Simulation summary

monoclinic intermetallic PtNiAl₂ [P2₁, no. 4] | PBEsol | enthalpy of formation -0.85 eV/atom
LaFePtSi2 [I-4m2], (100) surface, 4.1 Å film | PBE (remark: doubtful) | mean nearest-neighbour distance 2.374 angstrom | slab thickness d between the centres of the outermost atoms 2.644 angstrom | shortest nearest-neighbor distance 2.320 angstrom
GeSb2Te4 [R3m], sheet, 1 layer | LDA (remark: doubtful) | conduction band minimum below the vacuum level 4.35 eV
rock-salt ScC [Fm-3m] | PBEsol | enthalpy of formation -0.20 eV/atom
rhombohedral Zn₅S₂Se₂Te [R3m, no. 160], (11-20) surface plane, 6.1 Å thick | PBE | surface energy σ 0.28 J/m2
trigonal Mg₈S₄Se₃Te [P3m1, no. 156], neutral Te self-interstitial (Teᵢ), 48 atoms per supercell, pure elements as reference | r2SCAN | E_form 1.99 eV
CdSnPAs [R3m], (11-20) surface, 6.4 Å film | PBEsol (remark: doubtful) | density of states within about 0.2 eV of the Fermi energy 0.341 states/eV per atom
tetragonal intermetallic MoNi [P4/mmm, no. 123] | SevenNet-l3i5 (machine-learned potential) | volume 13.2 A^3/atom
cubic Ag₄SO [P-43m, no. 215] | PBEsol | alloy formation enthalpy from the Pn-3m parent compounds Ag₂O and Ag₂S -15.97 meV atom⁻¹
trigonal Ga₃PAsSb [P3m1, no. 156], Te replacing Sb (TeSb), x_Te = 25% | r2SCAN | density of states within about 0.4 eV of the Fermi energy 0.151 states/eV per atom
cadmium telluride CdTe, (110) surface plane, 4.7 Å thick | LDA | E_vac − E_VBM 5.62 eV; vs measured: ionisation energy = 5.78 eV ((110) face)
MoSSe, Cl replacing Se (ClSe) in a sheet, x_Cl = 14.3% | HSEsol | calculated energy gap between occupied and unoccupied states 0.000 eV | net spin magnetisation per cell 0.994 μ_B | maximum local spin moment 0.339 μ_B
palladium telluride PdTe₂, slab model of the (10-10) surface, ~11 Å thick, outermost Te replaced by I | PBE | mean nearest-neighbour distance 2.692 angstrom | thickness between the outermost atoms 9.981 angstrom | substituent–host NN distance in the slab 2.717 angstrom
monoclinic lead tin selenide Pb₅Sn₃Se₈ [P2/m, no. 10], neutral Se monovacancy (VSe) (site 3 of 5), 32-atom supercell | HSEsol | maximum local spin moment 0.000 μ_B
trigonal ordered In₀.₅Al₀.₅Sb [P3m1, no. 156], (11-20) surface plane, 8.9 Å thick | LDA (remark: doubtful: it includes the strain energy of another functional's geometry) | surface energy σ 0.52 J/m2
Te [P3121] | PBEsol | volume 32.0 A^3/atom; vs measured: volume = 33.99 Å³/atom (diffraction)
KMnP (potassium manganese phosphide) [P4/nmm], Rb on the K site, under -1.5% of biaxial strain in the (001) plane, 25% Rb | PBE (remark: not the ground state) | density of states within about 0.4 eV of the Fermi energy 0.701 states/eV per atom | spin polarisation near the Fermi level -35.61 % | net spin magnetisation per cell 6.355 μ_B | maximum local spin moment 1.701 μ_B
rhombohedral indium gallium aluminum nitride InGaAl₄N₆ [R3, no. 146] | LDA | reciprocal of the direction-averaged inverse hole effective mass 1.065 m_e
monoclinic MgGeO₃ [C2/m, no. 12] | PBEsol | compression modulus 145 GPa; vs measured: MgGeO3 (ilmenite, R-3): bulk modulus = 195 GPa (diamond-anvil powder XRD)
monoclinic CoIrGeSi [P2₁, no. 4], (100) surface plane, 14.1 Å thick | MACE-MPA-0 (machine-learned potential) | surface energy σ 1.24 J/m2
monoclinic GaB₂As₃ [Cm, no. 8], neutral As monovacancy (VAs) (3-fold site), 30 atoms per supercell, pure elements as reference | PBE | E_form 2.08 eV
orthorhombic NiCoGeSi [Pmm2, no. 25], (110) surface plane, 6.7 Å thick | r2SCAN+rVV10 (remark: doubtful: the cell's symmetry or starting geometry may have kept it from a lower structure) | density of states within about 0.2 eV of the Fermi energy 0.663 states/eV per atom
Ga5P2As2Sb [I-4m2], (100) surface, 8.0 Å film | PBE (remark: doubtful: it includes the strain energy of another functional's geometry) | surface energy σ 0.55 J/m2
O3-RhNaO₂, neutral Na monovacancy (VNa), referenced to the elemental phases, 28 atoms per supercell, biaxial ε_∥ = -3% in (0001) | PBEsol | E_form 1.77 eV
Zr3Cu4Si2 [P-62m] | LDA (VWN) | density of states within about 0.4 eV of the Fermi energy 0.420 states/eV per atom
tetragonal barium zirconium oxide BaZrO₃ [I4/mcm, no. 140], (100) surface plane, 9.0 Å thick | r2SCAN+D3(BJ)-ATM | E_vac − E_VBM 6.12 eV
CaMgTe2 [P3m1], neutral Ca-on-Mg antisite, under +1.2% of biaxial strain in the (0001) plane, 36-atom cell | PBEsol | average outward breathing displacement of the defect's nearest neighbours 0.194 angstrom | displacement d_max of the most displaced host atom 0.494 angstrom
monoclinic lithium silver fluoride LiAgF₄ [P2₁/c, no. 14], (001) surface plane, 8.1 Å thick | PBE+D3(BJ) | E_vac − E_VBM 9.08 eV
rhombohedral ScBiSTe₂ [R3m, no. 160], neutral S monovacancy (VS) (6-fold site), 30 atoms per supercell, pure elements as reference | PBE+D3(BJ) | E_form 4.14 eV
monoclinic intermetallic Hf₄PtCd [C2/m, no. 12] | PBEsol (remark: doubtful: it includes the strain energy of another functional's geometry) | enthalpy of formation -0.39 eV/atom
monoclinic ordered In₀.₈Al₀.₂As [Cm, no. 8], neutral As monovacancy (VAs) (site 3 of 5), 30-atom supercell | PBE (remark: doubtful) | net spin magnetisation per cell 0.233 μ_B | maximum local spin moment 0.022 μ_B
hexagonal close-packed Al | PET-MAD-S 1.6 (machine-learned potential) | volume 16.0 A^3/atom; vs measured: Al (Fm-3m): volume = 16.60 Å³/atom (diffraction)